First-principles data

## bismuthinite (Bi2S3) (Pnma), +2.4% shear strain between [010] and [100]
DD-RSH-CAM results
calculated energy band gap: 2.12 eV
measured: unstrained Bi2S3 (orthorhombic, Pnma): band gap = 1.3 eV

## Ru2GeSb (Pmc21)
vdW-DF-cx results
calculated energy band gap: 0.00 eV

## Zn₃Zr (Pm-3m)
HSEsol results
calculated energy band gap: 0.00 eV

## Si₇Ge₉ (P3m1), +2.4% uniaxial strain along [0001], other dimensions held
GW (G0W0@r²SCAN) results
calculated energy band gap: 0.64 eV

## La₄TeSe₃Cl₄ (Fmm2)
HSE06+D3(BJ) results
remark: doubtful: it relaxed to a cell whose proportions differ from the given one's by over 8%
calculated energy band gap: 2.83 eV

## Pb2CaMoO6 (C2/m)
r²SCAN results
calculated energy band gap: 1.56 eV

## delafossite CuAlO2 (R-3m), +3% biaxial strain in the (10-10) plane
HSE06 results
calculated energy band gap: 3.09 eV

## AlGa₃PAs₃ (R3m), +2.4% biaxial strain in the (11-20) plane, other dimensions held
DD-r²SCANH results
calculated energy band gap: 1.41 eV